DFT results

Q: What does r2SCAN give for BaSi6N8O [Imm2] (-2.4% (001) biaxial strain) (remark: without LO-TO splitting)?
A: The maximum zone-center phonon frequency (no LO-TO splitting) is 1221 cm-1.

Task: estimate the vdW-DF3-opt2 result for intermetallic CaPtSn [P4/nmm] (remark: without LO-TO splitting).
Answer: maximum zone-center phonon frequency (no LO-TO splitting) 200 cm-1

Q: What does MACE-MPA-0+D3(BJ) (machine-learned potential) give for Cu2Bi2O2SSe [P4mm] (uniaxial strain ε = +1.2% along [001]) (remark: without LO-TO splitting)?
A: The maximum zone-center phonon frequency (no LO-TO splitting) is 418 cm-1.

Q: What does r2SCAN give for Na3AgF3Br [Pm-3m] (remark: without LO-TO splitting)?
A: The maximum zone-center phonon frequency (no LO-TO splitting) is 366 cm-1.

Q: What does SevenNet-l3i5 (machine-learned potential) give for intermetallic Nb3Cu2 [I4/mmm] (remark: without LO-TO splitting)?
A: The maximum zone-center phonon frequency (no LO-TO splitting) is 212 cm-1.

Q: What does PET-OMAD-S (machine-learned potential) give for CuGaO2 [I-42d] (remark: without LO-TO splitting)?
A: The maximum zone-center phonon frequency (no LO-TO splitting) is 637 cm-1.
Experiment gives CuGaO2 (rhombohedral delafossite, R-3m) a highest zone-centre phonon of 729 cm⁻¹ (Raman spectroscopy).

Q: What does PBEsol give for intermetallic Y5Ga [P4/mmm] (remark: without LO-TO splitting)?
A: The maximum zone-center phonon frequency (no LO-TO splitting) is 150 cm-1.

Task: estimate the BEEF-vdW result for tungsten digermanide [I4/mmm] (+1.5% strain along the [100] axis, no transverse cell relaxation) (remark: without LO-TO splitting).
Answer: maximum zone-center phonon frequency (no LO-TO splitting) 257 cm-1

Q: What does PBEsol give for the yttrium zirconium scandium phosphide Y2ZrScP2 [Immm] (-0.8% (001) biaxial strain) (remark: without LO-TO splitting)?
A: The maximum zone-center phonon frequency (no LO-TO splitting) is 283 cm-1.

Task: estimate the GFN1-xTB (tight binding) result for Pb5Se4Te [C2/m] (+1.5% uniaxial strain along [001], other dimensions held) (remark: without LO-TO splitting).
Answer: maximum zone-center phonon frequency (no LO-TO splitting) 176 cm-1

Q: What does HSE06 give for AlB2-type magnesium diboride [P6/mmm] (shear strain of +3% between the [1-100] and [11-20] directions) (remark: without LO-TO splitting)?
A: The maximum zone-center phonon frequency (no LO-TO splitting) is 733 cm-1.

Task: estimate the PBEsol result for α-PbO2-type germanium dioxide [Pbcn] (remark: without LO-TO splitting).
Answer: maximum zone-center phonon frequency (no LO-TO splitting) 784 cm-1
Measurements on GeO2 (rutile, P42/mnm) find a highest zone-centre phonon of 870 cm⁻¹ (single crystal, B2g, Raman).

Q: What does vdW-DF give for intermetallic AgSn2 [Fm-3m] (-1.6% (111) biaxial strain) (remark: without LO-TO splitting)?
A: The maximum zone-center phonon frequency (no LO-TO splitting) is 111 cm-1.

Q: What does r2SCAN give for ordered Cs1.5Na0.5Mo0.5W0.5O4 [P3m1] (+1% (0001) biaxial strain) (remark: without LO-TO splitting)?
A: The maximum zone-center phonon frequency (no LO-TO splitting) is 938 cm-1.

Task: estimate the HSE06 result for Pb2CuO2F2 [I4/mmm] (on the lattice of Ba2CuO2F2) (remark: without LO-TO splitting).
Answer: maximum zone-center phonon frequency (no LO-TO splitting) 536 cm-1

Q: What does Hartree-Fock give for K2CaZrS4 [P2/m] (remark: without LO-TO splitting)?
A: The maximum zone-center phonon frequency (no LO-TO splitting) is 321 cm-1.